GeH3Cl (#36), P = 4 GPa
functional: DD-r2SCANH
computed E_gap: 7.1 eV

SiPH6F (#160)
functional: HSE06+D3
atomic volume: 14 Å³/atom

RuFeNi4 (#47)
functional: DFT-PBEsol
computed E_gap: 0.0 eV

Co3RuAl2 (Cm)
functional: PET-OMat-S (machine-learned potential)
formation enthalpy: -0.2 eV atom⁻¹

Cu4CdHgCl8 (#38)
functional: SCAN+rVV10
computed E_gap: 0.4 eV

Ca2PdCuP2 (#187)
functional: PET-OMAD-S (machine-learned potential)
formation enthalpy: -1.0 eV atom⁻¹

Co4PtNi (#25)
functional: DFT-PBEsol
lattice constant a: 2.555 Å
cell length b: 3.484 Å
length of lattice vector c: 7.625 Å
mass per unit volume: 11.97 g/cm3
mean NN distance: 2.420 Å

W2Nb3C5 (#166)
functional: PET-OMAD-S (machine-learned potential)
lowest zone-center optical phonon frequency (negative if imaginary): 48.45 cm⁻¹

Ti3Sn (#221)
functional: DFT-HSE06
density of electronic states g(E) within roughly 0.2 eV on either side of the Fermi level: 0.678 states/eV per atom
mean magnitude of the group velocity on the Fermi surface: 3.166 10⁵ m/s

Sb2Se2Te (#166)
functional: rVV10
remark: doubtful: the gap is so narrow that the bands may be crossed or inverted
computed E_gap: 0.1 eV

KNaCdSnS4 (#82), applied [100]–[001] shear of +2.25%
functional: PET-OMat-S (machine-learned potential)
strain-induced change in total energy: 0.574 meV/atom
shear stress: 0.287 GPa

Zn6STe5 (#156)
functional: Stillinger-Weber (force field)
isotropic shear modulus μ (Hill approximation): 25.35 GPa
Hill-averaged Young's modulus: 67.37 GPa
C11: 106.1 GPa
C12: 53.68 GPa
C13: 43.63 GPa
C33: 98.35 GPa

HfTiSiGe (P21/m), +2.4% biaxial strain in the (001) plane, other dimensions held
functional: DFT-r2SCAN
mean NN distance: 2.616 Å
minimum distance from Si to its nearest neighbors: 2.452 Å
longest Si bond length in the first coordination shell: 2.871 Å

Cu2NiSn (P4/mmm)
functional: DFT-PBEsol
bulk modulus B0: 153 GPa

Cu5Ge (R32), +1.5% uniaxial strain along [11-20], other dimensions held
functional: PET-OMat-S (machine-learned potential)
strain-induced change in total energy: 1.356 meV/atom
stress along the uniaxial loading direction (positive for tension): 2.275 GPa

Ga3B3As4Sb2 (#156)
functional: PBEsol+D3(BJ)
remark: doubtful: it includes the strain energy of another functional's geometry
formation enthalpy: 0.1 eV atom⁻¹

Mn5Ni (P-62m)
functional: SevenNet-l3i5 (machine-learned potential)
atomic volume: 11 Å³/atom

Sc4AgGa2In (#166)
functional: DFT-r2SCAN
formation enthalpy: -0.5 eV atom⁻¹

Cs2KVBr6 (Fm-3m), spins ferromagnetic
functional: DFT-PBEsol
spin polarization around the Fermi energy: 100 %
largest local spin magnetic moment μ_spin: 1.865 μB

In4GaAsSb4 (#44)
functional: DFT-r2SCAN
lattice constant a: 4.525 Å
cell length b: 4.525 Å
length of lattice vector c: 31.83 Å
mass per unit volume: 5.560 g/cm3
mean NN distance: 2.742 Å
minimum distance from As to its nearest neighbors: 2.691 Å

Mn7NiN2 (#123)
functional: MACE-MPA-0 (machine-learned potential)
bulk modulus B0: 146 GPa

rocksalt CdS
functional: AM05
atomic volume: 20 Å³/atom
experiment: CdS (F-43m): volume = 24.81 Å³/atom (diffraction)

MgLa2GeO6 (#148), -2% (0001) biaxial strain
functional: DFT-HSE06
atomic volume: 11 Å³/atom

Fe14AlGe (Cmmm)
functional: DFT-PBEsol
total magnetic moment per atom: 1.8 μB per atom

MnFeGe2 (#123), -1.5% (100) biaxial strain
functional: DFT-r2SCAN
remark: doubtful: this method may have relaxed the cell to another structure than the given one
total magnetic moment per atom: 1.5 μB per atom

ScCuSO (#160)
functional: MACE-MPA-0 (machine-learned potential)
isotropic shear modulus μ (Hill approximation): 30.97 GPa
Hill-averaged Young's modulus: 83.31 GPa
C11: 124.8 GPa
C12: 39.66 GPa
C13: 63.71 GPa
C33: 300.2 GPa

Sr2MgHg3 (#8)
functional: DFT-r2SCAN
formation enthalpy: -0.5 eV atom⁻¹

Fe3CoN4 (P-43m)
functional: DFT-r2SCAN
remark: doubtful: two programs disagree under PBEsol
formation enthalpy: 0.0 eV atom⁻¹

AlGaN2 (#156), -1.2% axial strain in the [11-20] direction
functional: DFT-r2SCAN
atomic volume: 11 Å³/atom

Cu3GaTe4 (#121), at the lattice parameters of Ag3GaTe4
functional: DFT-PBEsol
C33: 40.26 GPa
C44: 20.65 GPa
Poisson's ratio νH in the Hill approximation: 0.247
polycrystalline longitudinal sound velocity: 2.925 km/s
polycrystalline shear wave velocity: 1.696 km/s
Debye temperature from elastic wave velocities: 180.8 K

MnFe6Ge (#187), +2.4% axial strain in the [11-20] direction
functional: DFT-r2SCAN
atomic volume: 12 Å³/atom

Zn4SSe3 (#31)
functional: PET-OMat-S (machine-learned potential)
formation enthalpy: -0.7 eV atom⁻¹